Q: What does HSE06+D3 give for α-GeSe in Pnma (remark: D3 may have made this false)?
A: The ΔHf is -0.27 eV per atom.
Experiment gives GeSe (Pnma) a formation enthalpy of -50.3 kJ/mol (298.15 K, fluorine combustion calorimetry).

Q: What does HSEsol give for PtHg in P4/mmm?
A: The Debye temperature (ΘD) is 205 K.
In the lab, PtHg (tetragonal, P4/mmm) shows a Debye temperature of 206 K (199Hg Mössbauer recoil-free fraction).

Task: estimate the PBE+D3 result for cubic Fe₃O₄ (remark: D3 may have made this false; without LO-TO splitting).
Answer: highest-frequency Γ mode without LO–TO splitting 616 cm-1
In the lab, Fe3O4 (Fd-3m) shows a highest zone-centre phonon of 668 cm⁻¹ (cubic inverse spinel, single crystal, Raman spectroscopy).

Task: estimate the DFT-PBE result for monoclinic Tl₂CeP₂S₇ in P2₁/c, no. 14.
Answer: volume per atom 28.1 Å3/atom
When it is measured, the volume is 25.06 Å³/atom (175 K, diffraction).